Calculated properties

According to r²SCAN+rVV10, Al2HgTe4 in C2/m has an E_f of -0.4 eV/atom.
According to DFT (r2SCAN), MoVMg2O6 in R3 has an E_f of -2.6 eV/atom.
At the HSEsol level, InP shows a calculated direct band gap of 1.41 eV, a ρ_calc of 4.83 g/cm3 and a ΔE vs. competing phases of -233 meV/atom. As measured, it has a band gap of 1.35 eV (sphalerite, at Γ) and a density of 4.783 g/cm³ (zincblende).
At the HSEsol level, Ag4SrBaSe4 in P4/mmm shows a net spin moment of 0.0 Bohr magnetons per atom.
At the DFT (r2SCAN) level, Sc3SnB in Pm-3m shows a ρ_calc of 4.37 g/cm3, a ΔE vs. competing phases of -11 meV/atom, a cohesive energy E_c of 4.99 eV/atom and a density of states at the Fermi level of 0.24 per eV per atom.
At the DFT (PBE) level, OsRuTa2 in I4/mmm shows a net spin moment of 0.0 Bohr magnetons per atom.
At the hybrid DFT (HSE06) level, BiHf2O3F5 in Cm shows a mean atomic volume of 13 Å3/atom.
According to r²SCAN+rVV10, alpha-ZrNI has a net spin moment of 0.0 Bohr magnetons per atom.
According to DFT (PBE), Bi2U2Cs in Cmcm has an E_f of 0.0 eV/atom.
According to r²SCAN+rVV10, Rb3Bi2Br9 in P-3m1 has a net spin moment of 0.0 Bohr magnetons per atom.
According to DFT (r2SCAN), C15 LuRh2 in Fd-3m has a mean atomic volume of 17 Å3/atom. As measured, it has a volume of 16.58 Å³/atom (diffraction).
According to r²SCAN+rVV10, SnRaSe2S in Pnma has a mean atomic volume of 28 Å3/atom.
According to DFT (r2SCAN), VTaO4 in C2/m has a mean atomic volume of 11 Å3/atom.
According to hybrid DFT (HSE06), AuCuI4 in P2/c has a calculated electronic band gap of 0.7 eV.
At the DFT (PBE) level, CuNa3Ge4 in Pmmn shows an E_f of -0.1 eV/atom.
According to r²SCAN+rVV10, Rh3SeI7 in P3m1 has a mean atomic volume of 30 Å3/atom.
At the DFT (PBE) level, C15b Laves phase Ni4MgCa shows a ρ_calc of 5.75 g/cm3, a ΔE vs. competing phases of 6 meV/atom, a cohesive energy E_c of 3.94 eV/atom and a density of states at the Fermi level of 1.36 per eV per atom.
According to DFT (r2SCAN), Fe3CuS5 in P2_1 has a maximum atomic magnetic moment μ_max of 3.38 μB, a spontaneous magnetization of 0.00 T and an energy by which FM order is favored over the best competing order of -489 meV per magnetic atom.
According to r²SCAN+rVV10, HfPbO3 in R3c has a ρ_calc of 10.27 g/cm3, a ΔE vs. competing phases of 11 meV/atom and a cohesive energy E_c of 6.48 eV/atom.
At the DFT (r2SCAN) level, AlPt2Gd in Pnma (remark: the magnetic order is undecided) shows a maximum atomic magnetic moment μ_max of 7.07 μB, a spontaneous magnetization of 0.00 T, an absolute value of the spin polarization at E_F of 0.0 % and an energy by which FM order is favored over the best competing order of -1 meV per magnetic atom.
At the DFT (r2SCAN) level, Na2CuSb in Cmcm shows a ρ_calc of 3.94 g/cm3, a ΔE vs. competing phases of 21 meV/atom and a cohesive energy E_c of 2.53 eV/atom.
At the DFT (PBE) level, LiMnF3 in R3c shows a mean atomic volume of 12 Å3/atom.
According to r²SCAN+rVV10, Al2TiO5 in Amm2 has an E_f of -3.3 eV/atom. Experiment gives Al2TiO5 (Cmcm) a formation enthalpy of -2607 kJ/mol, or -3.3775 eV/atom (298 K).
According to hybrid DFT (HSE06), PON in Cc has a calculated electronic band gap of 6.7 eV.
At the r²SCAN+D4 level, (C2H4O)2(Cl2) in P-1 shows an E_f of -0.3 eV/atom.
According to DFT (r2SCAN), Al2BeGeO6 in P2_1 has a ρ_calc of 4.52 g/cm3, a ΔE vs. competing phases of 11 meV/atom and a cohesive energy E_c of 5.99 eV/atom.
At the r²SCAN+rVV10 level, LiBC2N4 in I-42d shows a ρ_calc of 1.95 g/cm3, a ΔE vs. competing phases of 200 meV/atom and a cohesive energy E_c of 5.72 eV/atom.
At the DFT (PBE) level, hexagonal CsAlF4 in P-62m shows an E_f of -3.3 eV/atom.
According to DFT (r2SCAN), Al3Ba2Si in Pmm2 has a ρ_calc of 3.56 g/cm3, a ΔE vs. competing phases of 15 meV/atom, a cohesive energy E_c of 3.62 eV/atom and a density of states at the Fermi level of 0.52 per eV per atom.
According to r²SCAN+rVV10, Hf3SbN in Cmcm has a mean atomic volume of 17 Å3/atom.
According to HSEsol, SnAlCuSe4 in I-4 has a calculated direct band gap of 1.32 eV, a ρ_calc of 5.16 g/cm3 and a ΔE vs. competing phases of 23 meV/atom.
According to HSE06 with spin-orbit coupling, Th3As4 in I-43d has a minimum direct gap minus fundamental gap from HSE06 with spin-orbit coupling of 0.20 eV and a HSE06 band gap reduction due to spin-orbit coupling of 0.16 eV.